TaLaBa₂O₆ (C2/m) was studied in r²SCAN+D3(BJ), where its calculated band gap equals 4.13 eV.

YNbN2 (P63/mmc) (+1.5% biaxial strain in the (0001) plane) was studied in TPSS (remark: doubtful: the gap is so narrow that the bands may be crossed or inverted), where its calculated band gap equals 0.10 eV.

Pd3Cd (Pmm2) was studied in HSEsol+SOC, where its calculated band gap equals 0.00 eV.

Ga₂Ti₆N (P3̄m1) was studied in DFT (LDA), where its calculated band gap equals 0.00 eV.

Within hybrid DFT (HSE06), Rb₃CsBr₈ (Cm) is found to have a calculated band gap of 3.06 eV.

AlYN₂ (P3m1) (-1.5% equibiaxial strain in (101̄0)) was studied in DD-RSH-CAM, where its calculated band gap equals 3.19 eV.

Within DFT-PBEsol, Ga₅NiCoLa (Imm2) is found to have a calculated band gap of 0.00 eV.

Within vdW-DF-cx, ZnAu₃Y₂ (R3̄m) is found to have a calculated band gap of 0.00 eV.

In experiments on NaInS1.5Se0.5 (alloy, R-3m), the band gap is 2.89 eV (optical reflectance). In₂Na₂S₃Se (C2) was studied in DFT-PBEsol, where its calculated band gap equals 1.79 eV.

ZrWSSe3 (P3m1) was studied in hybrid DFT (HSE06), where its calculated band gap equals 0.00 eV.

ZnMgSe₂ (R3̄m) (-1% equibiaxial strain in (0001)) was studied in hybrid DFT (HSE06), where its calculated band gap equals 1.18 eV.

ScTiNi4 (F-43m) was studied in HSE03, where its calculated band gap equals 0.00 eV.